Calculated properties

crystal; symmetry; system; theory; calculated smallest direct gap [eV]; expt.
selenium; P3_121; -; DFT (PBEsol); 0.413; smallest direct gap = 1.95 eV (at an unstated temperature)
SnSe2; I-42d; on the lattice of SnS2; revPBE; 1.029; unstrained SnSe2 (P-3m1): smallest direct gap = 1.62 eV (optical measurement)
Si2CN4; Aea2; (001) biaxial strain, ε = +2.4%; HSE06@PBE; 5.784; -
CsCl-type RbI; Pm-3m; -1% biaxial strain in the (001) plane; r2SCAN meta-GGA; 4.422; unstrained RbI (rocksalt, Fm-3m): band gap = 6.1 eV
zirconium silicate; P2_1; -; HSE06@PBE; 6.822; -
Ba2TiPbO6; P4/mmm; -; DFT (PBEsol); 0.974; -
ordered W0.75Mo0.25O3; Cm; -1.2% [100] uniaxial strain; r2SCAN meta-GGA; 1.417; -
hexagonal germanium dioxide; -; (0001) biaxial strain, ε = +1.2%; HSE06@PBE; 5.300; unstrained GeO2 (hexagonal, quartz type, P3121): band gap = 6.6 eV
Zn2Ge2AsP3; C2; at 4.5 GPa; SCAN; 1.419; -
ordered In0.5Al0.5P0.5As0.5; R3m; -; DFT-LDA; 0.798; -
InScS3; -; two-dimensional structure; HSEsol; 1.660; -
WSiO4; I4_1md; -; DFT (PBE); 0.395; -
Zn4S3Se; P3m1; -; r2SCANh; 2.652; -
Bi2S3; R-3m; +1.5% biaxial strain in the (0001) plane, other dimensions held; rev-vdW-DF2; 0.559; Bi2S3 (Pnma): smallest direct gap = 1.7 eV (electrodeposited film)
GaAl2BN4; P-6m2; at 2 GPa; PBE+D3(BJ); 2.004; -
Na2NbNO6; R32; at 7.5 GPa; DFT (PBEsol); 1.847; -
TiGeC2; P6_3mc; (0001) biaxial strain, ε = -0.8%; PBE0; 2.905; -
ordered Zn2Ge0.5Si0.5O4; P3m1; -; HSE06@PBE; 3.836; -
ordered GeS0.25Se0.5Te0.25; Pm; +4.5% [001] uniaxial strain; GW (G₀W₀@PBE); 0.827; -
HfPtS4; P2/m; (100) plane strained biaxially by +2.4%, remaining dimensions unchanged; rVV10; 0.965; -
Li4PbSe2I2; P4/mmm; -; HSE06@PBE; 1.457; -
TiGe; F-43m; in the unit cell of SnGe; HSE06 hybrid DFT; 0.910; -
PbSnCl4; -; two-dimensional structure, uniaxially strained by +4% along a shortest lattice vector; DFT (PBEsol); 2.839; -
ordered Cs0.5K0.5GeCl3; P4/mmm; -; HSE06@PBE; 1.069; -
YIn2N3; Immm; -; mBJ; 1.495; -
Al3PAsSb; P3m1; -; PBE0@PBE; 1.960; -
ordered ZnGe0.5Si0.5N2; Pc; (010) biaxial strain, ε = +3%; r2SCAN meta-GGA; 2.765; -
2H-copper aluminum oxide; -; (0001) biaxial strain, ε = -2.4%; GW (G₀W₀@PBE); 3.373; -
strontium oxide; P6_3/mmc; starting prototype: wurtzite; MS2; 2.885; SrO (NaCl structure, Fm-3m): smallest direct gap = 5.79 eV (2 K, at X)
BaCa2Ti3O9; Cmmm; at 6 GPa; DFT (PBE); 2.110; -
PtTe2; -; sheet, +1% biaxial strain in its plane; HSE06@PBE; 1.327; -
LaYO3; P3m1; +2.25% biaxial strain in the (10-10) plane; HSE06@PBE; 6.182; -